Computed values

Formula & Symmetry & Theory & Remark & ΔE$_f$ [eV per atom] & observed \\
\hline
PbFCl-type BaClF & - & PBE+D3 & - & -3.42 & - \\
Nb$_5$Si$_3$ (niobium silicide) & I4/mcm & r²SCANh & - & -0.80 & formation enthalpy -516 kJ/mol (give or take 0.025, at 298 K) \\
Tl2BiP2S7 & C2/c & r²SCAN+D3 & D3 may have made this false & -0.48 & - \\
CuNb3O8 & P21/c & vdW-DF-cx & - & -2.44 & - \\
intermetallic TmAu$_3$ & Pmmn & PBE0 & - & -0.74 & - \\
pyrite FeS$_2$ & - & LDA & - & -0.78 & formation enthalpy -178.2 kJ/mol (pyrite, 298 K) \\
monoclinic SmPO$_4$ & - & HSEsol & - & -3.24 & formation enthalpy -1966 kJ/mol, or -3.396 eV/atom (monazite, powder, 298.15 K, high temperature drop solution calorimetry) \\
Mo2BC & Cmcm & MS2 & - & -0.19 & - \\
BaAg$_2$SnS$_4$ (barium silver tin sulfide) & I222 & PBEsol & - & -0.78 & - \\
triclinic Ag$_2$Mo$_2$O$_7$ & - & LDA & - & -1.67 & - \\
rutile NiF$_2$ & P4$_2$/mnm & r²SCAN-L & - & -2.04 & formation enthalpy -159.5 kcal/mol, or -2.306 eV/atom (298 K) \\
intermetallic Mg$_2$Pb & Fm$\bar{3}$m & optB86b-vdW & - & -0.08 & formation enthalpy -12.6 kcal/mol \\
B2 RhGa & Pm$\bar{3}$m & MS2 & - & -0.73 & formation enthalpy -146.4 kJ/mol (powder, high-temperature direct synthesis calorimetry) \\
orthorhombic InVO$_4$ & - & r²SCAN+rVV10 & - & -2.31 & - \\
Tb$_4$GaSbS$_9$ & Aea2 & HSE06+D3 & - & -1.85 & - \\
Sr2CaWO6 & P21/c & HSE06 & - & -2.84 & - \\
rock-salt MgS & Fm$\bar{3}$m & PET-OMat (a learned potential that was trained on PBE), at its own relaxed structure and not DFT's & - & -1.42 & formation enthalpy -346 kJ/mol, or -1.79 eV/atom (rock salt) \\
orthoferrite YbFeO$_3$ & - & B3LYP & - & -2.60 & - \\
zircon-type ScPO$_4$ & I4$_1$/amd & LDA & - & -3.29 & - \\
zinc-blende GaAs & F-43m & r2SCAN & - & -0.45 & formation enthalpy -87.7 kJ/mol (298 K, tin solution calorimetry) \\
Cs$_2$ZnGe$_3$Te$_8$ & P2$_1$2$_1$2$_1$ & BLYP & it relaxed far from the starting structure & -0.47 & - \\
chalcopyrite CdSiAs2 & I-42d & revPBE+D3 & - & -0.04 & formation enthalpy -74.5 kJ/mol \\
pyrite-type MnTe$_2$ & - & HSEsol & - & -0.51 & formation enthalpy -124.7 kJ/mol, or -0.4308 eV/atom (powder, 298 K, EMF with liquid electrolyte) \\
TiRh3 & Pm-3m & revTPSS & - & -0.64 & - \\
stannite-type Cu$_2$ZnGeSe$_4$ & - & revTPSS & - & -0.26 & - \\
beta-Ti3Au & Pm-3n & r²SCAN+D4 & - & -0.39 & - \\
lawsonite (CaAl$_2$Si$_2$O$_7$(OH)$_2$·H$_2$O) & Cmcm & vdW-DF2 & - & -2.53 & formation enthalpy -4846.4 kJ/mol for CaAl2Si2O7(OH)2(H2O) (lawsonite, 298.15 K) \\
Tl2O3 & Ia-3 & r²SCAN+D3 & - & -0.82 & formation enthalpy -394.6 kJ/mol (298.15 K) \\
ThO2 & Fm-3m & LDA & - & -4.26 & formation enthalpy -1226.4 kJ/mol (fluorite, 298 K, combustion calorimetry) \\
CrAs & Pnma & HSE06 & - & -0.41 & - \\
YNiC$_2$ (yttrium nickel carbide) & Amm2 & vdW-DF3-opt2 & - & -0.43 & - \\
CsLu$_7$S$_{11}$ (cesium lutetium sulfide) & Cmce & HSE06 & - & -2.22 & - \\